Simulation summary

Crystal & Space group & Case & Method & Result & observed \\
\hline
MoTe2 & - & sheet & PBE & cell length a 3.441 Å; length of lattice vector b 6.373 Å; ⟨dNN⟩ 2.740 Å; thickness excluding van der Waals radii 4.125 Å & - \\
WO3 & Pm-3m & +1% biaxial strain in the (001) plane & PET-OMAD-S (machine-learned potential) & average volume per atom 14.0 Å³/atom & unstrained WO3 (P21/c): volume = 13.22 Å³/atom (diffraction) \\
WReSe4 & P-6m2 & at 0.5 GPa & LDA & theoretical E_gap 0.00 eV & - \\
ordered Mo₀.₅W₀.₅S₂ & - & sheet, +4.5% uniaxial strain in its plane, at right angles to a shortest lattice vector, other dimensions held & GFN1-xTB (tight binding) & average electron effective mass 0.45 mₑ & - \\
BiSbSe₃ & Cm & - & PBE+D3(BJ) & ΔHf -0.29 eV per atom & - \\
ordered Hf₀.₇₅Zr₀.₂₅O₂ & P1 & - & r2SCAN & theoretical Eg (direct) 4.284 eV & - \\
CdZn2Te3 & Cm & Cm order with 44% unlike pairs & PET-OMat-S (machine-learned potential) & average volume per atom 31.7 Å³/atom & - \\
In₂ScYN₄ & Pmm2 & +1.6% uniaxial strain along [100], other dimensions held & PET-OMat-S (machine-learned potential) & E(ε) − E(0) 3.356 meV/atom; uniaxial normal stress (compression negative) 5.051 GPa & - \\
Li2SrNb2O7 & I4/mmm & +1.5% biaxial strain in the (001) plane & MACE-MPA-0 (machine-learned potential) & average volume per atom 12.6 Å³/atom & unstrained Li2SrNb2O7 (I4/mmm): volume = 11.76 Å³/atom (diffraction) \\
Sr6Ru2ZnO12 & C2/m & at 6 GPa & PBE & cell length a 16.37 Å; length of lattice vector b 5.457 Å; unit cell dimension c 6.877 Å; theoretical density 5.803 g/cm^3; ⟨dNN⟩ 2.090 Å; d_min(Ru–first shell) 1.882 Å & - \\
InY₃N₄ & Pm-3m & - & PET-OMAD-S (machine-learned potential) & ΔHf -1.34 eV per atom & - \\
LaF₃ (lanthanum fluoride) & P-3m1 & at 12 GPa & PBEsol & average volume per atom 15.1 Å³/atom & LaF3 (P-3c1) at ambient pressure: volume = 13.80 Å³/atom (diffraction) \\